ordered Hf0.5Zr0.5S2, 2D sheet by DFT (PBE) -> length of lattice vector a 3.666 angstrom, b lattice parameter 6.350 angstrom, ⟨dNN⟩ 2.559 angstrom, separation of the outermost nuclei along the surface normal 2.898 angstrom, average bond length from S to its 3 closest atoms 2.564 angstrom
Re-Ru-Pd compound Re2Ru3Pd3 (P-1), Au_Ru center (next to 5 Pd, 3 Re and 4 Ru), substituted fraction x = 1/12 by DFT (PBE) -> length of lattice vector a 2.740 angstrom, b lattice parameter 4.776 angstrom, c-axis length 9.123 angstrom, average nearest-neighbor distance at the 12-coordinate dopant site 2.798 angstrom, ΔV_atom/V_atom 0.753 %
MoN (molybdenum nitride) (P63/mmc), Bi_Mo center (site 1 of 2), substituted fraction x = 1/16 by DFT-LDA -> length of lattice vector a 2.855 angstrom, c-axis length 11.35 angstrom, average nearest-neighbor distance at the 6-coordinate dopant site 2.356 angstrom, ΔV_atom/V_atom 3.757 %
Al2O3 (aluminum oxide), thin film exposing the (0001) face, thickness: approx. 11 Å by DFT (PBEsol) -> length of lattice vector a 4.792 angstrom, ⟨dNN⟩ 1.812 angstrom, separation of the outermost nuclei along the surface normal 8.854 angstrom
zinc-blende InAs (F-43m) by DFT (PBEsol) -> length of lattice vector a 6.092 angstrom [lab value: a = 6.04 Å (zincblende, 293 K)]
GeTi3O8 (C222) by DFT (PBEsol) -> length of lattice vector a 5.294 angstrom, b lattice parameter 9.583 angstrom, c-axis length 5.293 angstrom
4H-Ge (P63/mmc), Al_Ge center (site 1 of 2), substituted fraction x = 1/32 by DFT (PBEsol) -> length of lattice vector a 4.010 angstrom, c-axis length 13.19 angstrom, average nearest-neighbor distance at the 4-coordinate dopant site 2.449 angstrom, ΔV_atom/V_atom -0.167 %
ordered In0.8Al0.2As (R3m), Cd_In center (site 2 of 4), Cd doping level: 8.33% by DFT (PBE) -> length of lattice vector a 4.308 angstrom, c-axis length 52.72 angstrom, average nearest-neighbor distance at the 4-coordinate dopant site 2.646 angstrom, ΔV_atom/V_atom -0.357 %
BePbAsP (R3m) by DFT (PBEsol) -> length of lattice vector a 3.911 angstrom, c-axis length 19.84 angstrom, volumetric mass density 6.106 g/cm3, ⟨dNN⟩ 2.363 angstrom, average nearest-neighbor distance for arsenic atoms 2.303 angstrom, average nearest-neighbor distance for phosphorus atoms 2.278 angstrom
IrCo3GeSi3 (R3), Cu_Ir center, substituted fraction x = 1/4 by DFT (PBEsol) -> length of lattice vector a 6.363 angstrom, c-axis length 7.909 angstrom, average nearest-neighbor distance at the 13-coordinate dopant site 2.572 angstrom, ΔV_atom/V_atom -0.558 %
GeHf2O6 (C222) by r2SCAN meta-GGA -> length of lattice vector a 5.998 angstrom, b lattice parameter 10.03 angstrom, c-axis length 6.482 angstrom, volumetric mass density 4.475 g/cm3, ⟨dNN⟩ 1.824 angstrom, average bond length from Ge to its 4 closest atoms 1.739 angstrom
ordered Ga0.6Al0.4N (I-4m2) by r2SCAN meta-GGA -> length of lattice vector a 3.150 angstrom, c-axis length 22.20 angstrom
Zr-Ga compound Zr3Ga2 (P4/mbm), Ge_Ga center, substituted fraction x = 1/12 by DFT (PBEsol) -> length of lattice vector a 7.269 angstrom, c-axis length 3.657 angstrom, average nearest-neighbor distance at the 9-coordinate dopant site 2.796 angstrom, ΔV_atom/V_atom -0.263 %
AlCl3 (Pm-3m) by r2SCAN meta-GGA -> length of lattice vector a 4.644 angstrom, volumetric mass density 2.210 g/cm3, ⟨dNN⟩ 2.322 angstrom, average bond length from Cl to its 2 closest atoms 2.322 angstrom [lab value: AlCl3 (hexagonal): density = 2.44 g/cm³ (298 K, fused solid)]
Ga7AlP8 (P-4m2), C substituting for P (site 4 of 4), 6.25% C by DFT (PBEsol) -> length of lattice vector a 3.811 angstrom, c-axis length 21.49 angstrom, average nearest-neighbor distance at the 4-coordinate dopant site 2.008 angstrom, ΔV_atom/V_atom -3.201 %
Hf4AlN3 (hafnium aluminum nitride) (P63/mmc), Si_Al center, Si doping level: 25% by DFT (PBE) -> length of lattice vector a 3.207 angstrom, c-axis length 24.60 angstrom, average nearest-neighbor distance at the 12-coordinate dopant site 2.989 angstrom, ΔV_atom/V_atom -0.784 %
CuPt-ordered InAs0.5Sb0.5, Ge_Sb center, substituted fraction x = 1/7 by DFT (PBEsol) -> length of lattice vector a 4.419 angstrom, c-axis length 21.92 angstrom, average nearest-neighbor distance at the 4-coordinate dopant site 2.603 angstrom, ΔV_atom/V_atom -1.621 %
MgZnSi2O6 (R3), Li_Mg center, substituted fraction x = 1/4 by DFT (PBEsol) -> length of lattice vector a 4.746 angstrom, c-axis length 13.67 angstrom, average nearest-neighbor distance at the 6-coordinate dopant site 2.132 angstrom, ΔV_atom/V_atom -0.517 %
orthorhombic perovskite SrZrO3 (Pnma) by DFT (PBE) -> length of lattice vector a 5.882 angstrom, b lattice parameter 8.264 angstrom, c-axis length 5.830 angstrom [lab value: a = 4.1 Å (perovskite, on the paper's own axes)]
S (P3221), I_S center, substituted fraction x = 1/27 by DFT (PBE) -> length of lattice vector a 5.254 angstrom, c-axis length 4.421 angstrom, average nearest-neighbor distance at the 2-coordinate dopant site 2.739 angstrom, ΔV_atom/V_atom 3.361 %
ordered Hf0.75Ti0.25C (P-1) by DFT (PBEsol) -> length of lattice vector a 3.211 angstrom, b lattice parameter 5.552 angstrom, c-axis length 5.556 angstrom
YScSi2O7 (C2) by r2SCAN meta-GGA -> length of lattice vector a 6.716 angstrom, b lattice parameter 8.681 angstrom, c-axis length 4.683 angstrom
α-CuInSe2 by DFT (PBE) -> length of lattice vector a 5.872 angstrom, c-axis length 11.82 angstrom, volumetric mass density 5.481 g/cm3, ⟨dNN⟩ 2.500 angstrom, shortest nearest-neighbor distance 2.447 angstrom [lab value: a = 5.781, c = 11.642 Å, density = 5.75 g/cm³]
LiPdAl2 (Fm-3m) by r2SCAN meta-GGA -> length of lattice vector a 6.058 angstrom [lab value: a = 6.046 Å (diffraction)]